| crystal | symmetry | functional | volume per atom [Å³/atom] | observed |
|---|---|---|---|---|
| In12SeS3 | R-3m | HSE06 | 25.9 | - |
| BaAg2GeS4 | I-42m, tetragonal | SevenNet-l3i5 (machine-learned potential) | 24.5 | volume 23.36 Å³/atom (diffraction) |
| TaRhCuNi3 | R3m, rhombohedral | r²SCAN+rVV10 | 12.0 | - |
| CsInBr2 | C2/c, monoclinic | r2SCAN | 42.4 | - |
| Hg2Zn3Se4Te | R3m, rhombohedral | HSE06 | 26.8 | - |
| Be2AlGaSi2N6 | P1, triclinic | HSE06 | 9.1 | - |
| La2GaAl4Si | Amm2, orthorhombic | r2SCAN | 21.6 | - |
| SrZnF4 | I4_1/a, tetragonal | HSE06 | 14.8 | volume 14.42 Å³/atom (diffraction) |
| W | Pm-3n, cubic | r2SCAN | 16.1 | volume 16.42 Å³/atom (diffraction) |
| LaY3Au4Ge4 | C2/m | PBEsol | 21.3 | - |
| SrCaIr2In8 | Pmm2, orthorhombic | vdW-DF2 | 27.0 | - |
| Ba3Sr3Sn2O2 | R-3m, rhombohedral | PBEsol | 29.1 | - |
| CaSnN2 | R-3m, rhombohedral | r2SCAN | 13.1 | - |
| Cs5AuAs2 | R-3m, rhombohedral | PBEsol | 38.4 | - |
| SrPO3F | P2_1/c, monoclinic | r²SCAN+D3(BJ)-ATM | 13.5 | - |
| RuO2 | Pa-3, cubic | PBEsol | 9.3 | RuO2 (P42/mnm): volume 10.45 Å³/atom (diffraction) |
| TlHF2 | I4/mcm, tetragonal | PBEsol | 15.1 | - |
| ThTlTe2Br | P21/m | MACE-MPA-0 (machine-learned potential) | 42.0 | - |
| PdAu2Sn4 | C2/m | MACE-MPA-0 (machine-learned potential) | 23.9 | - |
| TiAuTl | F-43m, cubic | MS0 | 20.9 | - |
| TlCNS | Pbcm, orthorhombic | PET-MAD-S 1.6 (machine-learned potential) | 21.8 | - |
| ZrW2 | P63/mmc | EAM (force field) | 18.5 | ZrW2 (Fd-3m): volume 18.40 Å³/atom (diffraction) |
| K2NaLiTe2 | P-4m2 | PBEsol | 31.9 | - |
| SrPtTe | Cmcm | PET-MAD-S 1.6+D3(BJ) (machine-learned potential) | 26.1 | - |
| Au8Ag3In2 | Cmmm | SevenNet-0 (machine-learned potential) | 21.0 | - |
| ScZrN2 | R-3m, rhombohedral | PET-OMAD-S (machine-learned potential) | 11.4 | - |
| Mg3RuPd2InGe2 | Amm2, orthorhombic | SOGGA | 16.4 | - |
| Bi3InSe6 | P2_1/m, monoclinic | PET-OMat-S (machine-learned potential) | 33.6 | - |
| Ti3Nb2Al2 | R-3m, rhombohedral | SCAN+rVV10 | 16.8 | - |
| Sc5AlN6 | Cmmm, orthorhombic | HSE06 | 10.9 | - |
| Sc6PtSe2 | P-62m, hexagonal | PBEsol | 19.5 | - |
| CuCdAlS3 | Cm | r2SCAN | 20.5 | - |